DFT results

Calculations on PbSn<sub>3</sub>Nb<sub>2</sub> (Fdd2) with r2SCAN meta-GGA yield a formation energy of -0.1 eV atom⁻¹.
Calculations on Ag2CdSnSe2Te2 (C2) with OFR2 (remark: doubtful: it includes the strain energy of another functional's geometry) yield a ΔE relative to the Fmm2 configuration of -5.840 meV/atom.
Calculations on ordered Cu<sub>2</sub>ZnSi<sub>0.5</sub>Ge<sub>0.5</sub>S<sub>4</sub> (C2) (+1% uniaxial strain along [010]) with HSE06 hybrid DFT yield an average volume per atom of 19 Å³/atom.
Calculations on C15 TaCo2 (Fd-3m) with MACE-MPA-0 (machine-learned potential) yield a G<sub>VRH</sub> of 78.39 GPa, a modulus of elasticity (Hill average) of 212.2 GPa, a stiffness matrix element C11 of 333.5 GPa, a stiffness matrix element C12 of 195.1 GPa, a stiffness matrix element C44 of 85.19 GPa and a Poisson's ratio (Hill) of 0.353.
With HSE06 hybrid DFT, we obtain for corundum-type V<sub>2</sub>O<sub>3</sub> (at 3 GPa) a maximum spin magnetic moment on a single atom of 1.895 μ_B. Measurements on V2O3 (R-3c) at ambient pressure find an ordered moment of 1.2 μB (for V).
With rMS-RPBEl, we obtain for cinnabar CdTe an average volume per atom of 32 Å³/atom. In the lab, CdTe (F-43m) shows a volume of 34.01 Å³/atom (diffraction).
Calculations on Ti<sub>3</sub>SrO<sub>7</sub> (P2<sub>1</sub>/m) (-2% uniaxial strain along [100]) with HSE06 hybrid DFT yield a computed E<sub>gap</sub> of 4.0 eV.
Calculations on Mo<sub>2</sub>HfS<sub>8</sub> (P-3m1) with HSE06+D3 yield a CBM effective mass of 0.66 mₑ.
Calculations on MoIrSi (Pnma) (on the lattice of MoCoSi) with r2SCAN meta-GGA yield a ⟨d<sub>NN</sub>⟩ of 2.320 angstrom and an average distance from the Ir site to its 4 nearest neighbors of 2.296 angstrom.
With HSE06 hybrid DFT, we obtain for Co<sub>5</sub>IrWTa (Amm2) a lowest Γ-point phonon frequency excluding acoustic modes (imaginary reported as negative) of 102.0 1/cm.
Calculations on Zr2Al2C3 (C2/m) with OFR2 yield a D(E) averaged from about 0.2 eV below to about 0.2 eV above E<sub>F</sub> of 0.318 states/eV per atom.
With r2SCAN meta-GGA, we obtain for TiZrGe (P-62m) (at 15 GPa) a D(E) averaged from about 0.2 eV below to about 0.2 eV above E<sub>F</sub> of 0.542 states/eV per atom.
Calculations on SnPbTe<sub>2</sub> (Pmm2) with HSE06 hybrid DFT yield a formation energy of -0.4 eV atom⁻¹.
With TM, we obtain for Li3MoO3H3 (R3) (remark: doubtful: it includes the strain energy of another functional's geometry) a formation energy of -1.2 eV atom⁻¹.
Calculations on O1-NiO<sub>2</sub> (P-3m1) with HISS yield a computed E<sub>gap</sub> of 3.0 eV.
Calculations on C7H5NS5 (P-1) (-0.5% uniaxial strain along [100]) with r2SCAN+D3(BJ) yield a longest S bond length in the first coordination shell of 1.702 angstrom and an avg. transverse strain ε<sub>T</sub> of 0.102 %.
Calculations on InGaB2P4 (P1) with r2SCAN meta-GGA yield an orientationally averaged effective hole mass (harmonic average) of 0.244 mₑ and a ΔE relative to the Amm2 configuration of -6.864 meV/atom.
Calculations on Al<sub>2</sub>Ga<sub>4</sub>PSb<sub>5</sub> (P3m1) (+1.5% uniaxial strain along [1-100]) with HSE06 hybrid DFT yield a computed E<sub>gap</sub> of 0.3 eV.
With r2SCAN meta-GGA, we obtain for EuGe2-type BaSi<sub>2</sub> (+0.75% biaxial strain in the (11-20) plane) a D(E) averaged from about 0.2 eV below to about 0.2 eV above E<sub>F</sub> of 0.276 states/eV per atom, an average electron speed at the Fermi level of 5.684 10⁵ m/s, a ΔE vs. the undeformed cell of 0.818 meV/atom and an average in-plane normal stress (+ tensile, − compressive) of 0.823 GPa.
Calculations on LuOH (R-3m) with HSE06 hybrid DFT yield a computed E<sub>gap</sub> of 4.0 eV.
Calculations on Bi<sub>6</sub>Sn<sub>3</sub>Ce<sub>2</sub>La (C2/m) (+2% uniaxial strain along [010]) with DFT (PBEsol) yield an average volume per atom of 28 Å³/atom.
Calculations on Ni<sub>4</sub>PdPtCo<sub>2</sub> (Pmm2) with MACE-MPA-0 (machine-learned potential) yield a lowest Γ-point phonon frequency excluding acoustic modes (imaginary reported as negative) of 103.2 1/cm.
Calculations on PtC<sub>2</sub>O<sub>4</sub> (P2<sub>1</sub>/c) with WC (remark: doubtful) yield a CBM effective mass of 1.64 mₑ.
With DFT (PBEsol), we obtain for Al<sub>2</sub>Pd<sub>5</sub>Lu (I4/mmm) an average volume per atom of 15 Å³/atom.